Simulation summary

crystal & symmetry & system & method & remark & CBM effective mass [m0] & measured \\
\hline
HfZr3O8 & No. 47 & - & PW91 & doubtful & 0.80 & - \\
Sr2ZrTiO6 & No. 25 & - & DFT (r2SCAN) & - & 1.90 & - \\
SrBiO3 & No. 14 & +4.5% biaxial strain in the (001) plane & DFT (r2SCAN) & - & 0.37 & - \\
Ga2AlAs3 & P3m1 & - & rSCAN & - & 0.08 & - \\
Zn5S2Se3 & No. 119 & +1.5% biaxial strain in the (100) plane & PBE+D3(BJ) & - & 0.12 & - \\
Li2Al2SiGe3O12 & P1 & +1.6% uniaxial strain along [100] & rSCAN & - & 0.45 & - \\
silicon(IV) oxide & No. 46 & -1% biaxial strain in the (001) plane & WC & - & 1.30 & SiO2 (amorphous): electron mass 0.5 m_e (film, tunnelling effective mass, thermally grown thin oxide, Fowler-Nordheim tunnelling) \\
GeSi3O8 & C2 & -1.5% uniaxial strain along [010] & GLLB-SC & - & 0.68 & - \\
InGaO3 & No. 8 & +3% biaxial strain in the (100) plane & DFT (PBE) & - & 0.17 & - \\
K3Cd2Cl7 & No. 139 & - & DFT (r2SCAN) & - & 0.46 & - \\
Sr2PbTiO6 & No. 123 & - & AM05 & - & 0.20 & - \\
wurtzite GaN & P63mc & +3% biaxial strain in the (0001) plane, other dimensions held & DFT (LDA) & - & 0.15 & unstrained GaN (wurtzite, P63mc): electron mass 0.2 m_e \\
BeZn3S4 & No. 156 & -2% biaxial strain in the (11-20) plane & DFT (r2SCAN) & - & 0.24 & - \\
R-phase bismuth iron oxide & - & - & DFT (PBEsol) & doubtful & 4.52 & - \\
Zr3Si3N8 & No. 146 & +2.4% biaxial strain in the (0001) plane, other dimensions held & DFT (PBEsol) & - & 0.89 & - \\
CaSrZr2O6 & No. 123 & - & DFT (PBE) & - & 0.52 & - \\